When zinc-blende cadmium selenide in F-43m is calculated with hybrid DFT (HSE06), the bulk modulus is 50 GPa. In experiments on CdSe (P63mc), the bulk modulus is 53 GPa.

When CaTiSiO5 in C2/c is calculated with optB88-vdW, Reuss's bound, as under hydrostatic pressure, the bulk modulus is 125 GPa. In the lab, CaTiSiO5 (C2/c) shows a bulk modulus of 131.4 GPa (titanite A2/a, isothermal, high-pressure A2/a phase, fit to data above 3.6 GPa, K' fixed at 4, high-pressure X-ray diffraction).

We ran OFR2 on B1 lead telluride and found that its bulk modulus is 45 GPa. In the lab, PbTe (Fm-3m) shows a bulk modulus of 38.9 GPa (NaCl-type, 298 K, X-ray diffraction).

When Eu9MgB20O41S2 in P63/m is calculated with PET-OMat, Reuss's bound at 300 K, on a structure that the potential relaxed and DFT didn't, the bulk modulus is 102 GPa.

When rutile MnF2 in P42/mnm is calculated with MS2, the bulk modulus is 93 GPa. In the lab, MnF2 (P42/mnm) shows a bulk modulus of 89.44 GPa (rutile, 293 K, adiabatic, Hill average of single-crystal constants, pulse ultrasonic).

We ran vdW-DF3-opt2 on bismuth zinc oxyborate in Pba2 and found that its bulk modulus is 103 GPa.

We ran DFT (r2SCAN) on ZrW2O8 in P213 and found that its bulk modulus is 100 GPa. Experimentally, ZrW2O8 (P213) has a bulk modulus of 104.3 GPa (0 K, resonant ultrasound).

When δ-molybdenum mononitride in P6$_{3}$mc is calculated with MS2, the bulk modulus is 360 GPa. Experimentally, it has a bulk modulus of 345 GPa (powder, synchrotron X-ray diffraction in a diamond anvil cell).